| crystal | symmetry | system | functional | remark | theoretical band gap [eV] | experiment |
|---|---|---|---|---|---|---|
| HfCu2In | - | (110)-oriented film, slab thickness of about 9 Å | HSE06 | - | 0.00 | - |
| hexagonal Y3CBi (10-10) | P6_3/mmc | 5.8 Å thick film | MVS | - | 0.00 | - |
| monoclinic TlZnCl3 (001) | C2/m | 19.4 Å thick film | HSE06 | doubtful: the cell may not be fully relaxed | 5.22 | - |
| Ru4RhAl5 | - | (110)-oriented film, t_film ≈ 9 Å, surface ∥ parent {310}_cubic, outermost Al → Pt | HSE06 | - | 0.00 | - |
| tetragonal Nb5S4 (101) | I4/m | 12.5 Å thick film | HSE06 | - | 0.00 | - |
| KAuTe2 | P4/mbm | (100) surface, 8.0 Å film | SCAN+rVV10 | - | 1.21 | - |
| NbS3-I | - | - | r2SCAN+D3(BJ) | - | 0.49 | band gap = 1.0 eV (photoconduction edge) |
| monoclinic Hf2RuAu6 (001) | C2/m | 12.4 Å thick film | r2SCAN | - | 0.00 | - |
| YPd2Sb | - | (11-20)-oriented film, thickness ≈ 11 Å, indices referred to the ordered cell, Ni substituted for the outermost Pd | PBEsol | - | 0.00 | - |
| triclinic SrCaMg4Al4N8 | P1 | - | PBEsol | - | 2.31 | - |
| monoclinic WMo10 | C2/m | - | LDA | - | 0.00 | - |
| tetragonal Cs2CaI4 (100) | I4/mmm | 6.0 Å thick film | HSE06 | - | 4.82 | - |
| rhombohedral ZnCd3STe3 | R3m | - | HSE06 | - | 1.48 | - |
| ZrIr4Sn6 | - | (001)-oriented film, thickness ≈ 10 Å, indices referred to the ordered cell, Pb substituted for the outermost Sn | PBEsol | - | 0.00 | - |
| Co2AsPS2 | Pm | - | GW (G₀W₀@r2SCAN) | doubtful | 0.98 | - |
| RhPt2Al4 | C2/m | - | HSE06 | - | 0.00 | - |
| tetragonal SrMg4Ag2 (001) | P4_2/mnm | 4.6 Å thick film | r2SCAN | - | 0.00 | - |
| Bi2Sb2Se3Te3 | P2/m | - | HISS+SOC | doubtful: the gap is so narrow that the bands may be crossed or inverted | 0.13 | - |
| BaMgGe | Cmcm | - | r2SCAN | - | 0.16 | - |
| Zr5Ni2 | C2/c | - | TM | - | 0.00 | - |
| tetragonal OsAl2 (101) | I4/mmm | 8.9 Å thick film | TASK | - | 0.00 | - |
| monoclinic Mg2CdZnS4 (010) | Cm | 6.0 Å thick film | PBEsol | - | 2.73 | - |
| tetragonal NiO | P4_2/mmc | - | HSE06 | doubtful | 2.33 | NiO (rock-salt): band gap = 4.0 eV (approximate) |
| monoclinic VPd2NiGe2 | P2_1/m | - | PBEsol+SOC | - | 0.00 | - |
| trigonal SrNiTeO6 (11-20) | P312 | 7.5 Å thick film | r2SCAN | doubtful: the cells may be in different spin or electronic states, so their differences needn't come from the stated change | 0.42 | - |
| Tl2HfSe3 | P21/m | (010) surface, 4.0 Å film | PBEsol | - | 1.78 | - |
| tetragonal Ti3FeRh2 (101) | P4/mmm | 8.4 Å thick film | HSE06 | - | 0.00 | - |
| monoclinic CaLaAgSe3 | P2_1/m | - | N12-SX | - | 1.58 | - |
| monoclinic Ag2SO3 (001) | P2_1/c | 14.1 Å thick film | HSE12 | - | 4.12 | bulk Ag2SO3 (P21/c): optical gap = 3.31 eV (powder, UV-vis diffuse reflectance) |
| TiRhAs | - | (110)-oriented film, ~8 Å thick, indexed on the ordered crystal's axes | HSE03 | - | 0.44 | - |
| Sc4PdIn3 | - | (110)-oriented film, thickness ≈ 9 Å, indices referred to the ordered cell, Ga substituted for the outermost In | HSE06 | - | 0.00 | - |
| triclinic TaNi5 | P-1 | - | r2SCAN | - | 0.00 | - |